First-principles data

formula; symmetry; system; functional; atomic volume [Å³/atom]; experiment
Ca3La3Al2GaSi3; C2; -; DFT-r2SCAN; 26.6; -
AgRbH3; No. 139; -; PET-OMat-S (machine-learned potential); 16.4; -
Au2PdBa; No. 166; -; r2SCAN+SOC; 25.5; -
face-centered cubic Pt; -; +0.5% biaxial strain in the (110) plane; r2SCAN+SOC; 15.4; unstrained Pt (Fm-3m): volume = 15.08 Å³/atom (diffraction)
AlGa3Sb3N; No. 25; -; DFT-HSE06; 23.0; -
Zn2SSe; No. 115; +2.4% biaxial strain in the (001) plane; LAK; 22.4; -
NbZrHfN3; No. 187; -; PET-MAD-S 1.6 (machine-learned potential); 11.4; -
GeSi7C2; No. 160; -1% biaxial strain in the (0001) plane; DFT-HSE06; 16.0; -